Calculated properties

Experiment gives GeS2 (phase not stated) a formation enthalpy of -125.4 kJ/mol (298 K). We ran r²SCAN+D3(BJ) on germanium(IV) sulfide [Pa-3] (remark: doubtful: it includes the strain energy of another functional's geometry) and found that its formation energy from the elements is 0.0 eV/atom.

We ran rev-vdW-DF2 on ordered ZrS0.75Se1.25 [P3m1] and found that its formation energy from the elements is -1.5 eV/atom.

We ran WC on CrN6Nb3Ti2 [Cm] (remark: doubtful: it includes the strain energy of another functional's geometry) and found that its formation energy from the elements is -1.5 eV/atom.

When CoGe2K3O7 [C2/c] is calculated with PBE+U, the formation energy from the elements is -2.0 eV/atom.

We ran DFT-r2SCAN on KSb2 [Fd-3m] (remark: doubtful) and found that its formation energy from the elements is -0.3 eV/atom.

We ran DFT-PBE on CoMn3Si4 [R3] and found that its formation energy from the elements is -0.5 eV/atom.

We ran DFT-PBEsol on ordered Si0.5Ge0.125Sn0.375 [Cm] and found that its formation energy from the elements is 0.2 eV/atom.

We ran DFT-r2SCAN on AgPdGa6 [P4/mmm] (remark: doubtful: it includes the strain energy of another functional's geometry) and found that its formation energy from the elements is -0.1 eV/atom.

We ran DFT-PBEsol on CGeSiSn [Pmm2] and found that its formation energy from the elements is 0.4 eV/atom.

When GaK3O3 [C2/m] is calculated with MACE-MPA-0+D3(BJ) (machine-learned potential), the formation energy from the elements is -1.8 eV/atom.

We ran DFT-PBE on AgInO [Cmme] and found that its formation energy from the elements is -0.3 eV/atom.

We ran DFT (LDA) on ordered AlP0.4As0.4Sb0.2 [Imm2] and found that its formation energy from the elements is -0.4 eV/atom.

We ran DFT (LDA) on Al2CuIr [Cmmm] and found that its formation energy from the elements is -0.4 eV/atom.

When PtRuSr [Imma] is calculated with DFT-PBEsol, the formation energy from the elements is -0.3 eV/atom.

We ran DFT-PBE on ordered HgHf0.5Zr0.5Si [P-3m1] and found that its formation energy from the elements is 0.0 eV/atom.

When Ge3Ni5 [Cmmm] is calculated with MACE-MPA-0 (machine-learned potential), the formation energy from the elements is -0.2 eV/atom.

When N2RuTa [P-6m2] is calculated with PET-OMat-S (machine-learned potential), the formation energy from the elements is -0.2 eV/atom.

When Ag2CdGe [Fm-3m] is calculated with SevenNet-l3i5 (machine-learned potential), the formation energy from the elements is 0.1 eV/atom.

When GaSbP2 [P-4m2] is calculated with DFT (LDA), the formation energy from the elements is 0.2 eV/atom.

As measured, Mn2Zr (P63/mmc) has a formation enthalpy of -66.6 kJ/mol (high-temperature drop calorimetry). When C14 Mn2Zr [P6_3/mmc] is calculated with DFT-PBEsol, the formation energy from the elements is -0.2 eV/atom.

We ran DFT-PBE on ordered Cd0.5Hg0.5CaS2 [P3m1] and found that its formation energy from the elements is -1.1 eV/atom.

We ran DFT (LDA) on Zr3TiSe8 [Amm2] (remark: doubtful: it includes the strain energy of another functional's geometry) and found that its formation energy from the elements is -1.1 eV/atom.

When ordered Al0.25In0.75Sb0.5As0.5 [Pm] is calculated with DFT-r2SCAN (remark: doubtful: it includes the strain energy of another functional's geometry), the formation energy from the elements is -0.3 eV/atom.

When Br6CaCs2Zn [Fm-3m] is calculated with PBE+D3 (remark: doubtful: it includes the strain energy of another functional's geometry), the formation energy from the elements is -1.9 eV/atom.

Experiment gives GaSe (phase not stated) a formation enthalpy of -145 kJ/mol (single crystal, 298.15 K, combustion and synthesis calorimetry). We ran PBE+D3(BJ) on gamma-gallium(II) selenide and found that its formation energy from the elements is -0.6 eV/atom.

Experimentally, AlSb (F-43m) has a formation enthalpy of -50.4 kJ/mol (298 K). We ran DFT-PBE on rock-salt AlSb [Fm-3m] and found that its formation energy from the elements is 0.0 eV/atom.

When Ba2O6SnZr [P4/mmm] is calculated with revTPSS (remark: doubtful: it includes the strain energy of another functional's geometry), the formation energy from the elements is -2.8 eV/atom.

We ran BLYP on YGaAl2N4 [Pm] and found that its formation energy from the elements is -1.3 eV/atom.

When Au2Hf [I4/mmm] is calculated with PET-OMat-S (machine-learned potential), the formation energy from the elements is -0.6 eV/atom.

When N5Nb3V2 [Amm2] is calculated with DFT-PBEsol, the formation energy from the elements is -1.3 eV/atom.

When AlBN2 [P-3m1] is calculated with rev-vdW-DF2, the formation energy from the elements is -0.5 eV/atom.

When GaSc2 [P6_3/mmc] is calculated with DFT (LDA) (remark: doubtful: it includes the strain energy of another functional's geometry), the formation energy from the elements is -0.5 eV/atom.